First-principles data

DFT (PBEsol) gives Li4Sn in R-3m a volume of 17 Å³/atom.
hybrid DFT (HSE06) gives delta-RbPbI3 a theoretical band gap of 3.2 eV.
DFT (r2SCAN) predicts that MnFeCo4Si2 in P4/mmm has a theoretical band gap of 0.0 eV.
DFT (r2SCAN) gives Gd2ThSi6 in P6/mmm an energy of formation of -0.6 eV/atom.
r2SCAN+rVV10 gives Cs2HgCl4 in I4/mmm a density of 4.25 g/cm³ and a cohesive energy of 2.82 eV/atom.
r2SCAN+U+rVV10 gives RuMoBr6 in Pmm2 a net moment of 0.0 μB/atom.
r2SCAN+rVV10 gives CaZrF6 in P2_1/m a volume of 12 Å³/atom.
r2SCANh predicts that Li2CaSiO4 in I-42m has a net moment of 0.0 μB/atom.
r2SCAN+rVV10 gives RbNaSb2O6 in C2/m a density of 4.40 g/cm³ and a cohesive energy of 4.24 eV/atom.
r2SCAN+D3 predicts that NaCl-type CuI has a volume of 23 Å³/atom. As measured, CuI (F-43m) has a volume of 27.74 Å³/atom (diffraction).
DFT (r2SCAN) predicts that GdIr2Si in Cmcm (remark: the magnetic order is undecided) has a largest atomic moment of 7.04 μB, a magnetisation of 0.00 T, a size of the spin polarisation at Fermi level of 0.0 % and a lead of parallel spins over the best other order of -3 meV per magnetic atom.
DFT (r2SCAN) gives FeSiN2 in Cc a shear modulus of 105 GPa and a Young's modulus of 270 GPa.
DFT (r2SCAN) predicts that ThCo2Ni3 in P6/mmm has a net moment of 0.6 μB/atom.
DFT (r2SCAN) predicts that NaMnP in P4/nmm has a volume of 20 Å³/atom.
r2SCAN0 predicts that theta-Al2O3 has a net moment of 0.0 μB/atom.
hybrid DFT (HSE06) gives LuCuSe2 in P3m1 a theoretical band gap of 2.0 eV.